{"formula": "thortveitite-type lutetium pyrosilicate", "case": "substitutional barium on the lutetium site (Ba_Lu), substituted fraction x = 1/6", "xc": "HSE06 hybrid DFT", "theoretical largest gap near E_F [eV]": 6.016, "theoretical highest occupied to lowest unoccupied eigenvalue gap [eV]": 0.146, "net spin magnetic moment per cell [μ_B]": 1, "largest on-site spin moment [μ_B]": 0.259, "measured": "undoped Lu2Si2O7 (C2/m): optical gap = 7.15 eV (10 K, exciton peak in synchrotron VUV luminescence excitation)"}
{"formula": "Nb6CN2", "sg": "P-31m", "xc": "DFT (PBEsol)", "remark": "without LO-TO splitting", "highest Γ-point phonon frequency [cm^-1]": 662}
{"formula": "SrCoGe2", "sg": "R-3m", "xc": "DFT (PBEsol)", "net magnetization [μB per atom]": 0.09}
{"formula": "ZrMoN2", "sg": "P-6m2", "case": "P substituting for N (next to 3 Mo and 2 Zr), 1 in 16", "xc": "r2SCAN meta-GGA", "substitution energy E_sub [eV]": 1.32}